{"formula": "lithium manganese(II) phosphate", "sg": "Pnma", "measured": "ordered moment 5.2 μB (olivine, for Mn, neutron diffraction)", "xc": "GGA-PBE", "remark": "not the ground state", "largest single-site spin moment (m_max) [Bohr magnetons]": 5.059}
{"formula": "Pb2ZrRuO6", "sg": "P4/mmm", "xc": "GGA-PBE", "remark": "without LO-TO splitting", "highest Γ-point phonon frequency [cm^-1]": 696}
{"formula": "Fe4Ni2C", "sg": "Fd-3m", "xc": "GGA-PBE", "calculated k-mesh bandgap (can be wider than the actual bandgap, values under 0.1 eV given as 0) [eV]": 0.00}
{"formula": "CaBe2Ge2", "sg": "P4/nmm", "measured": "volume 16.03 Å³/atom (diffraction)", "xc": "r²SCAN", "average volume per atom [Å^3/atom]": 15.8}
{"formula": "B2 TiRu", "sg": "Pm-3m", "case": "external pressure of 4 GPa", "measured": "TiRu (CsCl type, Pm-3m) at ambient pressure: melting point 2120 °C", "xc": "GGA-PBEsol", "N(E) within ~0.2 eV of EF [states/eV per atom]": 0.262, "mean Fermi speed [10⁵ m/s]": 7.043, "melting point [K]": 2645}
{"formula": "ordered Hf0.5Zr0.5Se2", "case": "free-standing 2D crystal", "xc": "DFT-LDA", "cell parameter a [Å]": 3.695, "b [Å]": 6.383, "average nearest-neighbor distance [Å]": 2.636, "vertical height h between the lowest and highest atoms [Å]": 3.131, "distance from selenium to the closest atom in its first coordination shell [Å]": 2.631, "largest Se–ligand distance in the first coordination shell [Å]": 2.652}
{"formula": "Cu2MgSiSe4", "sg": "P-3m1", "xc": "MACE-MPA-0 (machine-learned potential)", "bulk modulus B0 [GPa]": 45}
{"formula": "potassium metatantalate", "sg": "Pm-3m", "case": "(001) biaxial strain, ε = +1.6%", "measured": "unstrained KTaO3 (Pm-3m): electronic permittivity 4.3 (single crystal, infrared reflectivity), refractive index 2.14 (single crystal, long-wavelength electronic limit n_inf, extrapolated)", "xc": "GGA-PBEsol", "lowest q = 0 optical phonon frequency ν_opt (minus sign if imaginary) [cm^-1]": -147.7, "mean clamped-ion dielectric constant": 5.616, "directionally averaged long-wavelength refractive index": 2.370, "birefringence Δn (ne − no)": -0.017}
{"formula": "ordered Ge1.5Si1.5N4", "sg": "Pm", "case": "(001) biaxial strain, ε = +0.75%", "xc": "HSE06@PBE", "calculated min. direct gap [eV]": 4.896}
{"formula": "InScO3", "sg": "P3m1", "case": "on the lattice of LaScO3", "xc": "mBJ", "calculated E_gap [eV]": 2.88}
{"formula": "ZrPtGe2", "sg": "Pmc2_1", "xc": "LDA (VWN)", "N(E) within ~0.2 eV of EF [states/eV per atom]": 0.499}
{"formula": "B2 IrAl", "sg": "Pm-3m", "xc": "vdW-DF-C09", "mean Fermi speed [10⁵ m/s]": 4.417}
{"formula": "MgCdZn2O4", "sg": "Amm2", "case": "(001) biaxial strain, ε = -2.4%", "xc": "PBEsol+D3(BJ)", "calculated E_gap [eV]": 0.62}
{"formula": "GaAl2PAs2", "sg": "P3m1", "case": "(0001) biaxial strain, ε = +0.75%", "xc": "GFN1-xTB (tight binding)", "average volume per atom [Å^3/atom]": 22.3}
{"formula": "KNaH2S2", "sg": "Pm", "case": "-0.5% biaxial strain in the (001) plane", "xc": "PET-OMat-S (machine-learned potential)", "elastic strain energy [meV atom⁻¹]": 0.042, "mean in-plane stress σ∥ (positive = tensile) [GPa]": -0.070}
{"formula": "Ga3PAsSb", "sg": "Imm2", "xc": "GGA-PBEsol", "average volume per atom [Å^3/atom]": 23.6}